{"compound": "MgPd4Sc2Sn", "space_group": "R-3m", "method": "PET-MAD-S 1.6 (machine-learned potential)", "remark": "without LO-TO splitting", "ω_max(Γ) [cm^-1]": 282}
{"compound": "Cd5S7SeZn3", "space_group": "P3m1", "system": "P replacing S (site 5 of 7), on 1 of 21 sublattice sites", "method": "r2SCAN+rVV10", "remark": "doubtful", "net spin magnetisation per cell [Bohr magnetons]": 0.500, "highest spin moment of any atom [Bohr magnetons]": 0.117}
{"compound": "CuMn2Pb3Sc3", "space_group": "Amm2", "method": "PBEsol+DMFT", "long-time d-shell moment in the paramagnet (maximum over sites) [Bohr magnetons]": 3.428, "largest instantaneous d-shell moment m_inst [Bohr magnetons]": 3.582}
{"compound": "CdTe3Zn2", "space_group": "Cmc21", "method": "GW (G₀W₀@r2SCAN)", "calculated maximum bandgap in the neighbourhood of the Fermi energy [eV]": 2.092, "calculated HOMO-LUMO gap [eV]": 2.092}
{"compound": "NbMoSi", "space_group": "Pnma", "system": "neutral Mo vacancy, 24-atom cell", "method": "DFT (r2SCAN)", "mean outward displacement of first-shell atoms from the defect site [Å]": -0.062, "maximum change in position of a host atom [Å]": 0.234}
{"compound": "Ni4Rh5", "space_group": "I4/mmm", "system": "(001) surface plane, 7.3 Å thick", "method": "PBEsol+DMFT", "long-time d-shell moment in the paramagnet (maximum over sites) [Bohr magnetons]": 0.441, "largest instantaneous d-shell moment m_inst [Bohr magnetons]": 1.319, "quasiparticle mass renormalization": 1.718}
{"compound": "MgLa2CBi", "space_group": "P4/mmm", "system": "Cd substituting for Mg, 1 in 6", "method": "PET-MAD-S 1.6 (machine-learned potential)", "energy of substitution [eV]": 0.70}
{"compound": "C3Ti2V2", "space_group": "C2/m", "system": "(001) surface plane, 14.8 Å thick", "method": "HSE12s", "remark": "doubtful", "work function [eV]": 4.07}
{"compound": "Ru3Co2Ni2", "space_group": "R-3m", "system": "(0001) surface, 14.3 Å film", "method": "DFT (r2SCAN)", "DOS within ~0.2 eV of E_F [states/eV per atom]": 1.096, "near-E_F spin polarization [%]": -2.04, "highest spin moment of any atom [Bohr magnetons]": 1.989}
{"compound": "WV2O6", "space_group": "P42/mnm", "method": "DFT (r2SCAN)", "length of lattice vector a [Å]": 4.621, "unit cell dimension c [Å]": 8.867, "experimental value": "a = 4.621, c = 8.896 Å (diffraction)"}
{"compound": "BSe", "space_group": "R3m", "system": "isolated sheet, 1L nanosheet", "method": "DFT (r2SCAN)", "E_vac − E_CBM [eV]": 2.88}
{"compound": "Mg5Pt3", "space_group": "P-1", "system": "neutral vacant Mg site (site 2 of 3), 32-atom cell, Pt-rich growth conditions", "method": "PET-OMat-S (machine-learned potential)", "formation energy [eV]": 0.93}
{"compound": "AgInSe2", "space_group": "R-3m", "system": "(11-20) surface plane, 3.9 Å thick", "method": "DFT-PBEsol", "E_vac − E_VBM [eV]": 5.92}
{"compound": "CaN6Y3Zr2", "space_group": "C2/m", "system": "(100) surface plane, 14.2 Å thick", "method": "DFT-PBEsol", "work function [eV]": 2.85}
{"compound": "Ag3Te", "space_group": "C2/m", "system": "neutral Te interstitial, 32-atom cell, Te-rich", "method": "vdW-DF2", "remark": "doubtful: it includes the strain energy of another functional's geometry", "formation energy [eV]": 5.51}
{"compound": "Fe3Ni3Pt", "space_group": "I4mm", "system": "(100) surface plane, 5.1 Å thick", "method": "DFT-PBEsol", "remark": "doubtful: the cells may differ in a second way, such as a distortion that only some of them made, so their differences needn't come from the stated change", "DOS within ~0.2 eV of E_F [states/eV per atom]": 1.109, "near-E_F spin polarization [%]": -60.91}
{"compound": "Y2CuNi3Ge4", "space_group": "P-4m2", "system": "As substituting for Ge (site 2 of 3), 1 in 12", "method": "hybrid DFT (HSE06)", "energy of substitution [eV]": -0.13}
{"compound": "Ga4SrY", "space_group": "I-4m2", "system": "(100) surface plane, 4.2 Å thick", "method": "hybrid DFT (HSE06)", "calculated electronic band gap [eV]": 0.00}
{"compound": "chalcopyrite As2SiZn", "space_group": "I-42d", "system": "Te replacing Si, on 1 of 10 sublattice sites", "method": "mBJ", "remark": "doubtful", "calculated maximum bandgap in the neighbourhood of the Fermi energy [eV]": 0.700, "experimental value": "undoped As2SiZn (chalcopyrite, I-42d): band gap 1.7 eV (300 K, direct)"}
{"compound": "InN6Sc2Y3", "space_group": "P-3m1", "system": "neutral Y-on-Sc antisite defect, 36 atoms/cell", "method": "hybrid DFT (HSE06)", "calculated maximum bandgap in the neighbourhood of the Fermi energy [eV]": 1.401, "calculated HOMO-LUMO gap [eV]": 1.401}
{"compound": "Al4CaIr2Rh", "space_group": "R-3m", "system": "Ru replacing Ir, 12.5% Ru doping", "method": "DFT (r2SCAN)", "DOS within ~0.4 eV of E_F [states/eV per atom]": 0.215}
{"compound": "Al3Co2PtZr3", "space_group": "P-62m", "system": "(10-10) surface plane, 18.0 Å thick", "method": "rVV10", "remark": "doubtful: it includes the strain energy of another functional's geometry", "surface energy σ [J/m²]": 2.28}
{"compound": "Al6FeGe2", "space_group": "P-62m", "method": "r2SCAN+rVV10", "enthalpy of formation [eV/atom]": -0.03}
{"compound": "AsHf2SiTe2", "space_group": "P-4m2", "system": "isolated sheet, 2-layer stack", "method": "rVV10", "DOS within ~0.2 eV of E_F [states/eV per atom]": 0.231}